First-principles data

Formula; Symmetry; System; Theory; Remark; Calculated band gap [eV]; experimental value
monoclinic BaBiO3; C2/m, no. 12; -; HSE06; -; 0.68; -
Sr2Sc2(B2O5)(BO3)2; P-1, no. 2; -; HSE06; -; 6.47; -
TiZn2 Laves phase; -; non-spin-polarized; r2SCAN; -; 0.00; -
BiMoO4; Cmcm; -; HSE06; -; 0.00; -
Ag2CdSnSe3S; Cm, no. 8; -; G0W0 with spin-orbit coupling; -; 0.70; -
ω-Zr; -; -; r2SCAN; -; 0.00; band gap 0 eV (ω, a metal, no gap)
GeV4S8; F-43m, no. 216; -; HSEsol; -; 0.98; band gap 0.3 eV (single crystal, dc resistivity)
Nd5Co2O12; C2/m, no. 12; -; HSE06; 4f levels left out; 1.94; -